Computed values

We ran DFT-HSE06 on KAlS2 (space group C2/c) and found that its theoretical energy band gap is 4.53 eV.
We ran WC on the (110) surface of zinc-blende InP (space group F-43m) (14.5 Å film) and found that its theoretical energy band gap is 0.99 eV. Experiment gives bulk InP (zincblende, F-43m) a band gap of 1.42 eV.
We ran GW (G₀W₀@r²SCAN) on a two-dimensional structure of C2N2H5Cl (space group Cmc21) (3 layers) (remark: doubtful: the result may have an error that comes from the set-up or the analysis) and found that its theoretical energy band gap is 8.14 eV.
We ran DFT-HSE06 on the (100) facet of FrNa2AsS4 (space group I-42m) (14.4 Å film) and found that its theoretical energy band gap is 3.17 eV.
We ran DFT-HSE06 on Ga4BiSb3S8 (space group R-3m) and found that its theoretical energy band gap is 0.00 eV.
When Zn4Ga (space group C2/m) is calculated with DFT-HSE06, the theoretical energy band gap is 0.00 eV.
When W6Si3CN2 (space group P2) is calculated with LAK, the theoretical energy band gap is 0.00 eV.
When CrFe2Rh (space group I4/mmm) is calculated with OFR2 (remark: doubtful), the theoretical energy band gap is 0.00 eV.
We ran HISS on GdPtAl4Ge2 (space group C2/m) and found that its theoretical energy band gap is 0.00 eV.
We ran DSH on FrAg2CuTe2 (space group C2/m) and found that its theoretical energy band gap is 3.32 eV.
When silver metaborate (space group C2/c) is calculated with HSE03, the theoretical energy band gap is 2.98 eV.
When MgCd3Sn2O8 (space group Pm) is calculated with DFT (LDA), the theoretical energy band gap is 0.96 eV.